Calculated properties

Task: estimate the HSE06 result for MoTeO₆ (R-3, #148).
Answer: total magnetic moment per atom 0.00 μB per atom

Task: estimate the r2SCAN result for gamma-bismuth triborate.
Answer: theoretical bandgap 3.87 eV
When BiB3O6 (C2) is measured, the band gap is 4.55 eV (single crystal).

Task: estimate the Boltzmann equation in the hybrid HSE06, with Be's mass set to 87.6 result for Be₅Si₂N₆ (C222, #21) (temperature: 300, mass of: Be, mass: 87.6).
Answer: coherence fraction κ_C/κ_L at 300 K (HSE06 phonon BTE, one element's mass changed) 0.40 %, HSE06-BTE ratio of four-phonon to total scattering for heat-conducting modes at T = 300 K, with the mass of one atomic species altered 3.2 %, phonon mean free path at 50% cumulative lattice thermal conductivity at 300 K (BTE, HSE06, one element's mass changed) 297.9 nm, a-axis phonon thermal conductivity κ_ph at T = 300 K from HSE06 Boltzmann transport with one element's mass artificially changed 49.38 W/m·K, κ_ph,b (300 K, HSE06 BTE, modified mass for one atomic species) 45.71 W/m·K and κ_ph parallel to c at 300 K from the Peierls–Boltzmann equation at the HSE06 level, with one element assigned a different mass 50.24 W/m·K

Q: What does r2SCAN give for Sr₄TiTa₃O₁₂ (P4/mmm, #123)?
A: The heat of formation is -3.23 eV atom⁻¹.

Task: estimate the PBEsol result for Co₂Pt₃ (I4/mmm, #139).
Answer: mean current spin polarization ⟨P⟩ (e-ph scattering only) 77 %, largest phonon-limited transport spin polarisation along any direction 83 %, magnitude of the mean spin polarization P of the phonon-limited conductivity 77 % and ρ_ph(300 K) along the most conductive axis 3.88 micro-ohm cm

Q: What does PBEsol give for the (001) surface of K2AgAu2 (Immm)?
A: The surface formation energy is 0.25 J/m².

Q: What does r2SCAN give for Cu₃GaS₄ (I-42m, #121)?
A: The heat of formation is -0.51 eV atom⁻¹.

Q: What does r2SCAN+rVV10 give for LiBi₃S₅ (C2/m, #12)?
A: The lowest zone-center optical phonon frequency is 19 cm-1, the maximum phonon frequency ω_max at Γ (with NAC) is 378 cm-1, the birefringence Δn at zero frequency is 9.75 and the frequency of the softest polar mode is 19 cm-1.

Task: estimate the r2SCAN result for Hf₂CoCuSn₂ (Pmn2₁, #31).
Answer: ρ_calc 11.09 g/cm^3, energy relative to competing phases 157 meV/atom, cohesive energy per atom 4.93 eV atom⁻¹ and electronic density of states at the Fermi level N(E_F) 0.56 per eV per atom

Task: estimate the r2SCAN result for the BeAl₃As₃Se (0 1 0) surface (Pmn2₁, #31).
Answer: ionization potential 5.54 eV

Q: What does r2SCAN give for Al₂CN (Pm, #6)?
A: The ρ_calc is 2.94 g/cm^3, the energy relative to competing phases is 407 meV/atom, the cohesive energy per atom is 5.40 eV atom⁻¹ and the electronic density of states at the Fermi level N(E_F) is 0.11 per eV per atom.

Q: What does r2SCAN give for Cu3NiPd2O6 (I4122)?
A: The maximum magnetic moment on an individual atom is 0.59 Bohr magnetons, the μ_0M is 0.00 T and the energy by which FM order is favored over the best competing order is -32 meV per magnetic atom.

Q: What does r2SCAN give for YNb₃O₆ (P6₃22, #182)?
A: The heat of formation is -3.00 eV atom⁻¹.

Task: estimate the HSE06 result for α-krypton difluoride.
Answer: theoretical minimum direct energy gap 5.14 eV

Q: What does r2SCAN+rVV10 give for the Bi₂OI₄ (1 -1 0) surface (P-1, #2)?
A: The surface formation energy is 0.16 J/m².

Task: estimate the r2SCAN result for Sc₃Ti₄Ge₂N₁₀ (P-3m1, #164).
Answer: theoretical bandgap 0.00 eV